Relaxed structures from a DFT study of Re on Al's site in Y3Al5O12 (Ia-3d)

They can include metastable forms and reference structures, such as a clean host or a free molecule. Learned potentials proposed many of the starting structures, and made any amorphous part.

A periodic cell (Al19O48ReY12, atomic moments summing to 3.6 μB), relaxed in r2SCAN:
80
Lattice="6.0052 6.0052 -6.0052 6.0052 6.0052 6.0052 6.0052 -6.0052 -6.0052" pbc="T T T"
O 11.619 0.592 -10.241
Al 10.507 0 -9.009
Al 9.016 3.001 -9.001
O 13.203 2.408 -8.634
O 9.395 1.221 -8.4
Al 11.992 3.008 -7.508
O 8.419 3.356 -7.208
O 7.851 -0.369 -6.559
O 6.599 -4.224 -6.395
O 11.383 1.811 -6.358
O 12.634 4.22 -6.41
Al 9.051 -1.502 -5.991
Al 12.008 0.019 -5.986
Y 9.013 1.506 -5.982
Al 9.011 4.511 -6.003
Y 15.017 4.5 -6.029
Al 6.057 -0.028 -5.937
O 6.629 1.785 -5.602
O 13.856 6.374 -5.453
O 10.25 -0.364 -5.372
O 7.753 5.602 -5.449
O 8.383 -2.603 -4.801
O 14.425 2.649 -4.804
O 9.614 3.425 -4.741
Y 6.003 -3.02 -4.506
Al 5.987 2.997 -4.505
Y 12.028 3.021 -4.508
O 11.845 5.444 -4.332
O 6.38 -0.619 -4.194
O 12.376 0.635 -4.197
O 9.151 7.233 -3.808
O 8.647 1.214 -3.605
O 15.401 4.784 -3.612
O 4.783 2.393 -3.367
O 7.197 3.597 -3.378
O 13.236 8.403 -3.376
Al 8.969 -2.981 -3.03
Y 4.504 0 -3.003
Al 7.517 0 -3.004
Y 10.517 0 -3.004
Al 3.011 3.004 -3.011
Al 8.969 2.981 -2.977
Y 7.445 6.006 -3.003
Re 10.498 6.005 -3.004
Y 13.574 6.005 -3.004
O 4.782 -2.392 -2.64
O 10.778 2.445 -2.627
O 13.236 3.608 -2.632
O 8.648 -1.214 -2.402
O 2.63 1.217 -2.416
O 9.15 4.778 -2.199
O 6.38 0.619 -1.813
O 5.614 5.413 -1.772
O 11.844 6.566 -1.675
Y 6.002 3.019 -1.499
Al 12.009 3.024 -1.501
Y 12.028 8.989 -1.501
O 9.613 8.586 -1.265
O 8.383 2.603 -1.206
O 3.618 3.377 -1.219
O 4.225 -0.367 -0.612
O 10.251 0.364 -0.635
O 7.753 6.408 -0.559
O 11.416 4.217 -0.346
Al 6.058 0.028 -0.07
Y 2.958 1.501 -0.05
Al 9.051 1.502 -0.016
Y 8.962 4.504 0.048
Al 9.011 7.5 -0.004
O 5.411 1.788 0.345
O 6.599 4.225 0.388
O 11.382 10.199 0.35
O 10.23 6.372 0.61
O 9.623 2.629 1.217
Al 6.004 2.981 1.499
O 8.635 4.788 2.415
O 4.773 3.561 2.625
Al 7.503 6.005 3.002
O 6.37 5.37 4.195
Al 6.003 5.986 5.984

A periodic cell (Al19O48ReY12, charge -2, atomic moments summing to 1.9 μB), relaxed in r2SCAN with forces of up to 0.14 eV/Å left:
80
Lattice="6.0052 6.0052 -6.0052 6.0052 6.0052 6.0052 6.0052 -6.0052 -6.0052" pbc="T T T"
O 11.663 0.605 -10.234
Al 10.544 0.009 -9.004
Al 9.021 2.984 -8.978
O 13.202 2.418 -8.63
O 9.402 1.213 -8.377
Al 11.997 2.997 -7.501
O 8.448 3.368 -7.163
O 7.803 -0.352 -6.603
O 12.671 4.213 -6.45
O 6.557 -4.153 -6.423
O 11.359 1.829 -6.336
Al 9.024 -1.477 -6.03
Al 12.019 0.038 -6
Y 9.005 1.517 -5.983
Al 9.031 4.545 -5.97
Y 15.02 4.496 -5.994
O 6.609 1.774 -5.628
O 7.777 5.658 -5.46
O 10.235 -0.349 -5.416
O 13.872 6.36 -5.44
O 8.357 -2.528 -4.813
O 14.452 2.644 -4.791
O 9.636 3.516 -4.649
Y 6.03 -3.025 -4.528
Al 5.985 2.986 -4.518
Y 12.027 3.089 -4.449
O 11.927 5.401 -4.409
O 6.363 -0.596 -4.219
O 12.398 0.6 -4.209
O 9.225 7.362 -3.768
O 8.622 1.187 -3.66
O 15.426 4.788 -3.588
O 4.797 2.384 -3.365
O 7.206 3.536 -3.405
O 13.244 8.411 -3.364
Al 8.99 -2.995 -3.036
Y 4.508 -0.015 -2.987
Al 7.512 -0.027 -3.027
Y 10.531 -0.015 -3.01
Al 3.038 2.979 -2.997
Re 10.595 5.381 -2.981
Y 13.496 5.961 -2.971
Y 7.625 6.052 -3.039
Al 8.943 2.884 -2.919
O 4.785 -2.4 -2.635
O 10.726 2.218 -2.577
O 13.331 3.515 -2.609
O 8.658 -1.208 -2.412
O 2.675 1.19 -2.4
O 9.039 4.58 -2.094
O 6.388 0.598 -1.83
O 5.67 5.425 -1.78
O 11.665 6.673 -1.746
Al 11.908 3.158 -1.591
Y 6.024 3.049 -1.51
Y 11.973 8.951 -1.514
O 8.319 2.491 -1.17
O 3.658 3.383 -1.202
O 9.605 8.643 -1.236
O 4.252 -0.367 -0.607
O 10.254 0.329 -0.593
O 7.77 6.423 -0.563
O 11.36 4.243 -0.282
Al 6.092 0.024 -0.087
Al 12.022 0.028 -0.029
Y 3.018 1.535 0.046
Al 9.067 1.472 0.017
Al 11.993 6.012 0.012
Al 9.014 7.517 -0.011
Y 8.945 4.494 0.093
O 5.454 1.793 0.322
O 6.605 4.229 0.392
O 11.411 10.202 0.352
O 10.203 6.385 0.637
O 9.621 2.615 1.237
Al 6.014 2.974 1.499
O 8.632 4.773 2.447
O 4.796 3.6 2.611
Al 7.512 6.018 3.022
O 6.379 5.386 4.209

A periodic cell (Al19O48ReY12, charge -2, atomic moments summing to 3.5 μB), relaxed in r2SCAN with forces of up to 0.22 eV/Å left:
80
Lattice="6.0052 6.0052 -6.0052 6.0052 6.0052 6.0052 6.0052 -6.0052 -6.0052" pbc="T T T"
O 11.642 0.599 -10.232
Al 10.523 0.001 -9.002
Al 9.015 2.996 -8.982
O 13.217 2.407 -8.65
O 9.385 1.215 -8.392
Al 12.009 2.979 -7.524
O 8.429 3.379 -7.191
O 7.808 -0.387 -6.589
O 12.686 4.195 -6.478
O 6.594 -4.189 -6.385
O 11.39 1.802 -6.367
Al 9.027 -1.498 -6.009
Al 6.011 0.022 -5.987
Al 12.017 0.024 -6.005
Y 8.995 1.495 -6.013
Y 15.018 4.503 -5.982
Al 9.037 4.513 -5.941
O 6.651 1.787 -5.555
O 7.771 5.642 -5.462
O 13.869 6.37 -5.456
O 10.238 -0.362 -5.405
O 8.375 -2.568 -4.795
O 14.429 2.642 -4.78
O 9.591 3.297 -4.77
Y 6.025 -3.014 -4.509
Al 5.989 3.002 -4.494
Y 12.005 3.049 -4.501
O 11.942 5.345 -4.451
O 6.366 -0.615 -4.212
O 12.385 0.609 -4.205
O 9.297 7.361 -3.709
O 8.641 1.177 -3.608
O 15.385 4.79 -3.58
O 4.784 2.403 -3.355
O 7.21 3.57 -3.389
O 13.246 8.42 -3.385
Re 10.47 5.57 -3.153
Al 9.003 -2.983 -3.01
Y 4.502 -0.002 -2.995
Al 7.513 -0.027 -3.019
Y 10.524 -0.008 -3.001
Al 3.006 2.999 -2.988
Y 7.602 6.023 -3.037
Y 13.443 6.01 -2.962
Al 8.953 2.923 -2.948
O 4.788 -2.407 -2.641
O 10.76 2.333 -2.593
O 13.248 3.56 -2.62
O 8.657 -1.213 -2.403
O 2.65 1.209 -2.397
O 9.091 4.607 -2.091
O 6.379 0.604 -1.834
O 5.644 5.401 -1.778
O 11.768 6.77 -1.658
Y 6.027 3.047 -1.505
Al 11.972 3.052 -1.513
Y 12.005 8.959 -1.492
O 8.325 2.517 -1.179
O 3.626 3.363 -1.197
O 9.602 8.653 -1.214
O 4.25 -0.388 -0.621
O 10.258 0.353 -0.607
O 7.771 6.42 -0.554
O 11.399 4.237 -0.334
Al 6.096 0.006 -0.107
Al 9.061 1.487 0.008
Al 9.017 7.515 -0.001
Y 3.032 1.502 0.059
Y 8.955 4.497 0.066
O 5.444 1.783 0.334
O 6.601 4.227 0.392
O 11.4 10.208 0.369
O 10.213 6.383 0.642
O 9.63 2.628 1.226
Al 6.003 2.983 1.505
O 8.634 4.787 2.442
O 4.802 3.622 2.629
Al 7.506 6.017 3.021
O 6.372 5.409 4.214
Al 6.014 6.01 5.992

A periodic cell (Al19O48ReY12, charge -4), relaxed in r2SCAN with forces of up to 0.25 eV/Å left:
80
Lattice="6.0052 6.0052 -6.0052 6.0052 6.0052 6.0052 6.0052 -6.0052 -6.0052" pbc="T T T"
O 11.659 0.612 -10.236
Al 10.544 0.007 -9.01
Al 9.02 2.99 -9.006
O 13.229 2.432 -8.597
O 9.405 1.218 -8.386
Al 12.003 2.993 -7.493
O 8.437 3.39 -7.199
O 7.793 -0.387 -6.587
O 6.542 -4.126 -6.435
O 11.372 1.813 -6.351
O 12.665 4.217 -6.446
Al 9.021 -1.49 -6.027
Al 5.995 0.021 -5.982
Al 12.019 0.035 -6
Y 8.997 1.504 -6.031
Al 9.031 4.53 -5.956
Y 15.017 4.49 -5.974
O 6.644 1.784 -5.598
O 7.771 5.653 -5.471
O 10.235 -0.358 -5.426
O 13.866 6.355 -5.44
O 8.366 -2.521 -4.793
O 14.467 2.627 -4.811
O 9.581 3.358 -4.748
Y 6.053 -3.056 -4.519
Al 5.971 2.981 -4.519
Y 11.952 3.149 -4.437
O 11.886 5.402 -4.406
O 6.377 -0.582 -4.192
O 12.388 0.587 -4.212
O 9.277 7.403 -3.77
O 8.621 1.144 -3.658
O 15.427 4.781 -3.591
O 4.788 2.391 -3.356
O 7.196 3.495 -3.416
O 13.254 8.436 -3.403
Al 9.008 -2.986 -3.023
Y 4.512 -0.023 -2.997
Al 7.513 -0.036 -2.996
Y 10.533 -0.01 -3.009
Al 8.941 2.837 -2.961
Al 3.02 2.974 -3.003
Y 7.703 6.039 -3.01
Y 13.424 5.967 -2.985
Re 10.554 5.45 -2.846
O 4.789 -2.409 -2.632
O 10.711 2.196 -2.578
O 13.316 3.496 -2.629
O 8.664 -1.211 -2.388
O 2.68 1.186 -2.409
O 9.01 4.478 -2.161
O 6.375 0.586 -1.814
O 5.659 5.415 -1.78
O 11.756 6.771 -1.702
Al 11.819 3.31 -1.627
Y 6.042 3.06 -1.516
Y 12.013 8.961 -1.517
O 8.3 2.442 -1.184
O 3.644 3.37 -1.197
O 9.629 8.666 -1.237
O 4.245 -0.381 -0.615
O 10.25 0.324 -0.584
O 7.767 6.412 -0.538
O 11.373 4.244 -0.152
Al 6.073 0.02 -0.064
Al 12.025 0.055 -0.031
Al 9.06 1.468 0.021
Y 9.001 4.516 0.014
Al 9.042 7.503 -0.049
Y 3.025 1.515 0.074
O 5.45 1.801 0.317
O 6.604 4.231 0.38
O 11.414 10.206 0.357
O 10.236 6.431 0.677
O 9.62 2.611 1.227
Al 6.011 2.986 1.488
O 8.638 4.783 2.426
O 4.811 3.628 2.608
Al 7.515 6.024 3.01
O 6.387 5.412 4.21

A periodic cell (Al19O48ReY12, charge -4, atomic moments summing to 1.7 μB), relaxed in r2SCAN with forces of up to 0.23 eV/Å left:
80
Lattice="6.0052 6.0052 -6.0052 6.0052 6.0052 6.0052 6.0052 -6.0052 -6.0052" pbc="T T T"
O 11.654 0.622 -10.24
Al 10.541 0.006 -9.016
O 13.243 2.422 -8.605
O 9.395 1.217 -8.406
Al 12.016 2.983 -7.488
O 8.426 3.381 -7.223
O 7.806 -0.404 -6.58
O 6.555 -4.139 -6.436
O 12.65 4.219 -6.428
O 11.356 1.821 -6.344
Al 9.031 -1.503 -6.015
Al 6.023 0.037 -5.966
Al 12.013 0.043 -5.981
Y 8.997 1.485 -6.047
Al 9.005 4.512 -5.972
Y 15.014 4.475 -5.981
O 6.676 1.796 -5.555
O 7.766 5.647 -5.471
O 10.232 -0.365 -5.411
O 13.864 6.345 -5.427
O 8.377 -2.555 -4.792
O 14.515 2.612 -4.839
O 9.522 3.307 -4.787
Y 6.042 -3.038 -4.514
Al 5.962 2.986 -4.507
Y 11.861 3.222 -4.431
O 11.842 5.469 -4.382
O 6.387 -0.619 -4.196
O 12.366 0.595 -4.195
O 9.332 7.361 -3.785
O 8.622 1.136 -3.644
O 15.417 4.781 -3.593
O 7.176 3.523 -3.411
O 13.259 8.431 -3.421
O 4.79 2.391 -3.339
Y 4.506 -0.018 -3.004
Al 7.512 -0.048 -2.993
Y 10.528 -0.009 -3.003
Al 8.92 2.843 -2.975
Y 7.689 6.023 -2.985
Y 13.427 5.974 -2.98
Re 10.484 5.576 -2.775
O 13.289 3.503 -2.665
O 4.8 -2.416 -2.631
O 10.71 2.226 -2.575
O 8.663 -1.226 -2.392
O 2.668 1.192 -2.407
O 9.001 4.429 -2.147
O 6.365 0.565 -1.818
O 5.642 5.422 -1.773
Al 11.887 3.188 -1.594
O 11.857 6.826 -1.647
Y 6.041 3.077 -1.513
Y 12.036 8.985 -1.513
O 9.657 8.679 -1.256
O 8.272 2.419 -1.19
O 3.621 3.367 -1.208
O 4.232 -0.392 -0.599
O 10.247 0.33 -0.584
O 7.739 6.426 -0.51
O 11.41 4.25 -0.242
Al 6.069 0.031 -0.06
Al 9.087 7.469 -0.1
Al 12.017 0.038 -0.019
Al 9.048 1.472 0.023
Y 9.026 4.552 -0.022
Y 3.023 1.508 0.05
O 5.445 1.811 0.302
O 6.601 4.241 0.379
O 11.409 10.208 0.361
O 10.275 6.439 0.723
O 9.645 2.626 1.209
Al 6.017 2.992 1.478
O 8.638 4.786 2.434
O 4.821 3.631 2.604
Al 3.028 3 2.973
Al 9.021 2.994 2.987
Al 7.51 6.025 3.001
Al 9.021 8.974 2.974
O 6.387 5.42 4.216

A periodic cell (Al19O48ReY12, charge -3, atomic moments summing to 0.9 μB), relaxed in r2SCAN with forces of up to 0.22 eV/Å left:
80
Lattice="6.0052 6.0052 -6.0052 6.0052 6.0052 6.0052 6.0052 -6.0052 -6.0052" pbc="T T T"
O 11.661 0.609 -10.236
Al 10.54 0.008 -9.009
Al 9.022 2.993 -9.001
O 13.222 2.42 -8.618
O 9.403 1.221 -8.393
Al 12.008 2.994 -7.493
O 8.43 3.385 -7.204
O 7.804 -0.385 -6.588
O 6.557 -4.15 -6.421
O 12.657 4.22 -6.431
O 11.372 1.821 -6.345
Al 9.028 -1.493 -6.022
Al 6.009 0.023 -5.992
Al 12.027 0.045 -5.999
Y 9.005 1.5 -6.026
Al 9.02 4.522 -5.964
Y 15.015 4.488 -5.982
O 6.643 1.781 -5.594
O 7.773 5.653 -5.461
O 10.242 -0.361 -5.422
O 13.867 6.355 -5.437
O 8.371 -2.543 -4.799
O 14.464 2.637 -4.801
O 9.558 3.347 -4.754
Y 6.038 -3.024 -4.513
Al 5.972 2.981 -4.516
Y 11.92 3.18 -4.437
O 11.879 5.45 -4.369
O 6.371 -0.607 -4.205
O 12.387 0.594 -4.21
O 9.29 7.375 -3.763
O 8.622 1.146 -3.648
O 15.42 4.785 -3.587
O 4.786 2.387 -3.358
O 7.191 3.514 -3.41
O 13.259 8.435 -3.407
Y 4.51 -0.013 -2.991
Al 7.509 -0.044 -3.003
Y 10.531 -0.014 -3.013
Al 8.928 2.849 -2.959
Al 3.018 2.98 -3.007
Y 7.651 6.049 -3.039
Y 13.448 5.983 -2.981
Re 10.512 5.475 -2.836
O 4.794 -2.403 -2.632
O 10.718 2.22 -2.573
O 13.296 3.511 -2.632
O 8.661 -1.221 -2.394
O 2.67 1.192 -2.401
O 8.996 4.513 -2.134
O 6.374 0.581 -1.817
O 5.665 5.422 -1.784
O 11.786 6.77 -1.712
Al 11.902 3.155 -1.579
Y 6.033 3.059 -1.518
Y 12.017 8.966 -1.515
O 8.305 2.456 -1.184
O 3.64 3.371 -1.203
O 9.627 8.652 -1.236
O 4.243 -0.383 -0.6
O 10.252 0.328 -0.587
O 7.777 6.421 -0.554
O 11.392 4.241 -0.258
Al 6.074 0.025 -0.056
Al 12.021 0.03 -0.026
Al 9.059 1.47 0.018
Y 8.986 4.513 0.04
Al 9.039 7.51 -0.028
Y 3.035 1.512 0.058
O 5.448 1.808 0.312
O 6.613 4.236 0.376
O 11.412 10.205 0.358
O 10.236 6.41 0.662
O 9.636 2.623 1.22
Al 6.016 2.991 1.485
O 8.641 4.786 2.427
O 4.812 3.622 2.609
Al 3.01 3.01 2.979
Al 7.513 6.023 3.009
O 6.385 5.408 4.211

A periodic cell (Al19O48ReY12, charge -3, atomic moments summing to 2.7 μB), relaxed in r2SCAN with forces of up to 0.42 eV/Å left:
80
Lattice="6.0052 6.0052 -6.0052 6.0052 6.0052 6.0052 6.0052 -6.0052 -6.0052" pbc="T T T"
O 11.663 0.606 -10.237
Al 10.544 0.007 -9.007
Al 9.014 2.985 -8.994
O 13.215 2.413 -8.632
O 9.395 1.211 -8.393
Al 12.008 2.986 -7.503
O 8.417 3.373 -7.213
O 7.81 -0.391 -6.58
O 12.655 4.215 -6.45
O 6.557 -4.142 -6.427
O 11.375 1.811 -6.356
Al 9.034 -1.496 -6.015
Al 6.021 0.035 -5.971
Al 12.029 0.043 -5.998
Y 9.005 1.494 -6.015
Al 9.01 4.51 -5.971
Y 15.014 4.49 -5.988
O 6.662 1.791 -5.55
O 7.762 5.643 -5.476
O 10.246 -0.366 -5.413
O 13.869 6.352 -5.441
O 8.367 -2.542 -4.799
O 14.461 2.647 -4.792
O 9.544 3.304 -4.794
Y 6.038 -3.023 -4.531
Al 5.99 3.003 -4.5
Y 11.923 3.159 -4.435
O 11.88 5.449 -4.417
O 6.371 -0.605 -4.202
O 12.392 0.597 -4.212
O 9.262 7.359 -3.776
O 8.628 1.17 -3.62
O 15.422 4.786 -3.582
O 4.796 2.393 -3.355
O 7.207 3.564 -3.396
O 13.253 8.418 -3.401
Al 9.003 -3.005 -3.029
Y 4.505 -0.014 -2.99
Al 7.517 -0.032 -3.007
Y 10.529 -0.008 -3.01
Al 3.025 2.984 -3.004
Re 10.545 5.487 -2.983
Y 7.665 6.014 -3.045
Y 13.447 5.959 -2.962
Al 8.965 2.907 -2.948
O 4.789 -2.413 -2.638
O 10.728 2.22 -2.565
O 13.307 3.522 -2.628
O 8.657 -1.224 -2.399
O 2.671 1.196 -2.404
O 9.054 4.543 -2.072
O 6.373 0.587 -1.826
O 5.667 5.42 -1.781
Al 11.899 3.176 -1.591
O 11.801 6.779 -1.649
Y 6.037 3.058 -1.512
Y 12.009 8.96 -1.502
O 8.297 2.471 -1.174
O 3.645 3.372 -1.201
O 9.608 8.639 -1.236
O 4.233 -0.392 -0.613
O 10.25 0.331 -0.591
O 7.781 6.42 -0.556
O 11.371 4.26 -0.277
Al 6.08 0.026 -0.088
Al 12.015 0.034 -0.03
Y 3.015 1.509 0.041
Al 9.056 1.471 0.013
Al 9.023 7.517 -0.008
Y 8.975 4.505 0.081
O 5.442 1.804 0.312
O 6.609 4.233 0.389
O 11.406 10.206 0.361
O 10.223 6.405 0.655
O 9.629 2.615 1.226
Al 6.011 2.981 1.494
O 8.634 4.783 2.443
O 4.803 3.605 2.615
Al 7.509 6.026 3.014
O 6.38 5.41 4.209

A periodic cell (Al19O48ReY12, charge -1, atomic moments summing to 0.9 μB), relaxed in r2SCAN with forces of up to 0.17 eV/Å left:
80
Lattice="6.0052 6.0052 -6.0052 6.0052 6.0052 6.0052 6.0052 -6.0052 -6.0052" pbc="T T T"
O 11.633 0.585 -10.218
Al 10.501 -0.005 -8.995
Al 9.012 2.993 -8.998
O 13.189 2.408 -8.648
O 9.383 1.219 -8.384
Al 11.985 2.98 -7.522
O 8.428 3.368 -7.186
O 7.796 -0.367 -6.593
O 12.71 4.178 -6.494
O 6.594 -4.214 -6.359
O 11.371 1.796 -6.357
Al 9.01 -1.502 -6.003
Al 11.998 -0.01 -6.003
Y 8.988 1.51 -5.993
Al 9.032 4.532 -6.005
Y 15.014 4.513 -5.956
Al 6.012 6.004 -6.003
O 6.619 1.783 -5.603
O 13.838 6.395 -5.462
O 10.218 -0.362 -5.396
O 7.796 5.647 -5.432
O 8.387 -2.604 -4.785
O 14.426 2.616 -4.763
O 9.649 3.513 -4.701
Y 6.01 -3.011 -4.501
Y 12.101 2.939 -4.51
Al 5.991 2.999 -4.497
O 12.003 5.162 -4.419
O 6.369 -0.602 -4.225
O 12.387 0.574 -4.206
O 8.652 1.23 -3.634
O 15.377 4.78 -3.581
O 9.232 7.312 -3.566
O 4.785 2.395 -3.356
O 7.207 3.578 -3.375
O 13.244 8.422 -3.367
Re 10.556 5.751 -3.301
Al 8.975 -2.965 -2.975
Y 4.503 -0.004 -3.006
Al 7.516 0.009 -3.038
Y 10.519 -0.008 -2.99
Al 3.009 2.992 -2.964
Al 8.986 2.983 -2.962
Y 7.534 6.009 -2.993
Y 13.454 6.018 -2.957
O 4.775 -2.404 -2.641
O 10.794 2.377 -2.626
O 13.257 3.553 -2.582
O 8.651 -1.184 -2.422
O 2.646 1.197 -2.376
O 9.217 4.704 -2.204
O 6.39 0.621 -1.828
O 5.626 5.395 -1.771
O 11.642 6.733 -1.73
Y 6.017 3.002 -1.494
Al 11.998 3.009 -1.492
Y 11.986 8.966 -1.5
O 8.376 2.582 -1.205
O 3.639 3.353 -1.179
O 9.586 8.683 -1.194
O 4.272 -0.396 -0.644
O 10.248 0.361 -0.609
O 7.762 6.405 -0.567
O 11.403 4.227 -0.36
Al 6.098 -0.044 -0.108
Al 9.048 1.502 -0.006
Y 8.982 4.502 0.019
Al 11.989 6.014 -0.004
Al 9.01 7.512 -0.008
Y 3.043 1.493 0.083
O 5.425 1.724 0.405
O 6.59 4.199 0.379
O 11.408 10.216 0.375
O 10.209 6.377 0.621
O 9.625 2.633 1.215
Al 6.005 2.976 1.518
O 8.639 4.783 2.423
O 4.784 3.605 2.63
Al 7.514 5.996 3.027
O 6.374 5.397 4.224

A periodic cell (Al19O48ReY12, charge -1, atomic moments summing to 2.7 μB), relaxed in r2SCAN with forces of up to 0.11 eV/Å left:
80
Lattice="6.0052 6.0052 -6.0052 6.0052 6.0052 6.0052 6.0052 -6.0052 -6.0052" pbc="T T T"
O 11.642 0.594 -10.23
Al 10.527 0 -8.999
Al 9.028 2.996 -8.973
O 13.207 2.404 -8.642
O 9.398 1.219 -8.382
Al 12.001 2.99 -7.512
O 8.46 3.365 -7.146
O 7.806 -0.35 -6.611
O 12.691 4.196 -6.461
O 6.596 -4.202 -6.381
O 11.354 1.829 -6.336
Al 9.017 -1.488 -6.017
Al 12.007 0.023 -5.997
Y 8.99 1.507 -5.981
Y 15.026 4.507 -5.992
Al 9.038 4.554 -5.969
O 6.592 1.765 -5.644
O 10.225 -0.353 -5.405
O 7.779 5.655 -5.445
O 13.881 6.373 -5.446
O 8.377 -2.574 -4.801
O 14.434 2.643 -4.779
O 9.68 3.602 -4.606
Y 6.019 -3.011 -4.508
Al 5.979 2.976 -4.518
Y 12.073 3.021 -4.492
O 11.972 5.35 -4.423
O 6.367 -0.603 -4.236
O 12.388 0.605 -4.199
O 8.642 1.214 -3.654
O 9.281 7.308 -3.688
O 15.395 4.789 -3.579
O 4.781 2.387 -3.366
O 7.201 3.537 -3.406
O 13.247 8.415 -3.354
Re 10.522 5.437 -3.136
Al 9.001 -3.001 -3.017
Y 4.508 0.002 -2.997
Al 7.517 -0.016 -3.043
Y 10.527 -0.009 -2.997
Al 3.014 2.993 -2.983
Y 7.566 6.05 -3.028
Y 13.503 6.019 -2.978
Al 8.936 2.924 -2.912
O 4.791 -2.396 -2.636
O 10.759 2.328 -2.595
O 13.26 3.561 -2.604
O 8.66 -1.203 -2.424
O 2.649 1.205 -2.392
O 9.046 4.637 -2.104
O 6.395 0.604 -1.84
O 5.649 5.414 -1.773
O 11.631 6.641 -1.794
Y 6.016 3.038 -1.508
Al 11.981 3.028 -1.511
Y 11.965 8.954 -1.513
O 8.335 2.52 -1.174
O 3.635 3.372 -1.198
O 9.604 8.652 -1.22
O 4.264 -0.367 -0.617
O 10.265 0.351 -0.612
O 7.751 6.433 -0.553
O 11.392 4.219 -0.345
Al 6.108 0.012 -0.103
Al 0.014 -0.001 -0.011
Al 9.075 1.487 0.011
Al 11.982 5.995 -0.02
Al 9.009 7.515 -0.006
Y 3.039 1.514 0.063
Y 8.934 4.495 0.084
O 5.457 1.778 0.338
O 6.601 4.226 0.394
O 11.404 10.202 0.359
O 10.2 6.368 0.617
O 9.629 2.629 1.234
Al 6.015 2.975 1.505
O 8.636 4.779 2.452
O 4.795 3.603 2.616
Al 7.51 6.009 3.029
O 6.376 5.377 4.214

A periodic cell (Al19O48ReY12, charge +1, atomic moments summing to 2.8 μB), relaxed in r2SCAN with forces of up to 0.21 eV/Å left:
80
Lattice="6.0052 6.0052 -6.0052 6.0052 6.0052 6.0052 6.0052 -6.0052 -6.0052" pbc="T T T"
O 11.613 0.608 -10.237
Al 10.51 0 -9.009
O 13.194 2.427 -8.637
O 9.406 1.228 -8.401
Al 11.984 3.019 -7.503
O 8.416 3.375 -7.217
O 7.825 -0.372 -6.581
O 6.598 -4.213 -6.379
O 11.394 1.793 -6.371
O 12.617 4.221 -6.376
Al 9.036 -1.507 -5.99
Al 6.049 -0.013 -5.952
Al 12.002 0.002 -5.996
Y 9.019 1.506 -5.999
Al 9.004 4.508 -5.996
Y 15.024 4.5 -6.013
O 6.612 1.784 -5.637
O 10.237 -0.367 -5.379
O 7.769 5.628 -5.415
O 13.83 6.377 -5.431
O 8.404 -2.633 -4.787
O 14.421 2.63 -4.795
O 9.615 3.403 -4.761
Y 5.995 -2.997 -4.507
Al 5.979 2.986 -4.51
Y 12.053 2.959 -4.506
O 6.375 -0.615 -4.207
O 12.381 0.615 -4.209
O 11.837 5.37 -4.22
O 8.639 1.203 -3.619
O 15.411 4.777 -3.612
O 9.182 7.22 -3.639
O 4.777 2.375 -3.371
O 7.188 3.578 -3.375
O 13.25 8.415 -3.381
Al 3.012 -2.993 -3.005
Al 8.964 -2.949 -2.991
Y 4.501 0 -3.003
Al 7.507 0 -3.004
Y 10.514 0 -3.004
Al 8.964 2.949 -3.016
Al 3.012 2.993 -3.002
Y 7.398 6.006 -3.003
Re 10.51 6.005 -3.004
Y 13.62 6.005 -3.004
O 4.777 -2.375 -2.636
O 10.783 2.437 -2.639
O 13.25 3.595 -2.626
O 8.64 -1.202 -2.388
O 2.633 1.206 -2.389
O 9.182 4.79 -2.367
O 6.375 0.615 -1.801
O 5.608 5.397 -1.776
O 11.836 6.64 -1.788
Y 5.995 2.996 -1.498
Al 12.015 3.013 -1.507
Y 12.053 9.051 -1.502
O 8.403 2.633 -1.22
O 3.62 3.367 -1.211
O 9.615 8.608 -1.246
O 4.231 -0.365 -0.568
O 10.237 0.367 -0.628
O 7.769 6.383 -0.593
O 11.403 4.247 -0.399
Al 6.05 0.012 -0.055
Al 12.002 -0.002 -0.011
Y 2.962 1.502 -0.044
Al 9.035 1.507 -0.017
Y 8.966 4.504 0.042
Al 9.004 7.502 -0.011
O 5.398 1.758 0.398
O 6.598 4.213 0.372
O 11.394 10.217 0.364
O 10.236 6.37 0.566
O 9.626 2.638 1.209
Al 6.009 2.992 1.505
O 8.638 4.799 2.387
O 4.777 3.569 2.637
Al 7.507 6.005 3.002
O 6.375 5.39 4.207
